Computed values

With r²SCAN, we obtain for monoclinic MgPb7S8 (C2/m) a V/N of 25.6 Å³ per atom.
Calculations on rhombohedral Bi2AsSe (R-3m) with r²SCAN yield a V/N of 27.6 Å³ per atom.
With HSE06+D3, we obtain for rhombohedral MgGa2Te4 (R-3m) a V/N of 30.9 Å³ per atom.
With r²SCAN, we obtain for cubic Mg3BeC2 (Pn-3m) a V/N of 11.8 Å³ per atom.
Calculations on orthorhombic In2AlNP2 (Imm2) with r²SCAN yield a V/N of 19.8 Å³ per atom.
Experiment gives GeS (Pnma) a volume of 20.48 Å³/atom (diffraction). Calculations on hexagonal GeS (P6_3mc) with rev-vdW-DF2 yield a V/N of 22.3 Å³ per atom.
With r2SCAN+SOC, we obtain for hexagonal PtCu3 (P6_3/mmc) a V/N of 12.5 Å³ per atom.
In the lab, YSF (P63/mmc) shows a volume of 19.88 Å³/atom (diffraction). Calculations on α-YSF (P4/nmm) with PET-OMAD-S (machine-learned potential) yield a V/N of 15.7 Å³ per atom.
With r²SCAN, we obtain for monoclinic KTlS (P2_1/m) a V/N of 31.8 Å³ per atom.
Calculations on monoclinic CdN6 (C2) with HSE06 yield a V/N of 15.6 Å³ per atom.
Calculations on stannite-type CuZn2InS4 with vdW-DF3-opt1 yield a V/N of 20.1 Å³ per atom.
Calculations on Hf6InGaN (P3m1) with PBEsol yield a V/N of 18.3 Å³ per atom.